DFT results

ordered Ba0.5Sr0.5PbO3 (Pmma, no. 51), Pmma order with 33% unlike pairs | DFT (PBEsol) | E_f: -1.8 eV atom⁻¹
MoP (P4/nmm) | PET-OMAD-S (machine-learned potential) | energy difference ΔE with respect to the P63/mmc phase: 98.08 meV per atom
antiperovskite Mn3AlC (Pm-3m), on the lattice of Mn3ZnC | PW91 | magnetization M: 0.9 μB per atom [measured: unstrained Mn3AlC (cubic perovskite, Pm-3m): saturation moment per atom 0.75 μB]
ordered Hf0.5Zr0.5Br2Cl2 (P2, no. 3), -1.5% uniaxial strain along [100] | HSE06@PBE | calculated energy gap: 4.4 eV
W2MoO9 (P-3m1, no. 164), +0.8% uniaxial strain along [0001] | DFT (PBE) (remark: doubtful: the gap is so narrow that the bands may be inverted) | electron effective mass: 0.21 m₀
Cd2BiAsS6 (P-31m, no. 162), P-31m order with 33% unlike pairs | DFT (PBE) (remark: doubtful) | N(E) within ~0.4 eV of EF: 0.399 states/eV per atom
HfSiC2 (R3m, no. 160) | PET-OMAD-S (machine-learned potential) (remark: doubtful: the cell is unstable against strain in DFT) | elastic tensor component C44: 21.16 GPa | νH: 0.353
CdSn3O4 (P4mm, no. 99), at 1 GPa | DFT (LDA) | cell volume per atom: 16 A^3/atom
CaMg2Sb2 (P-3m1, no. 164) | DFT (PBEsol) | cell volume per atom: 28 A^3/atom [measured: volume 28.51 Å³/atom (diffraction)]
YNbO4 (P4/nbm, no. 125) | DFT (r2SCAN) | cell volume per atom: 12 A^3/atom [measured: YNbO4 (C2/c): volume 12.36 Å³/atom (diffraction)]
MoAg (R-3m, no. 166) | DFT (r2SCAN) (remark: doubtful: it includes the strain energy of another functional's geometry) | energy difference ΔE with respect to the Cmmm phase: 19.02 meV per atom
Ni2GaSb (Pmn2_1, no. 31), +2.4% uniaxial strain along [001] | MACE-MPA-0 (machine-learned potential) | cell volume per atom: 16 A^3/atom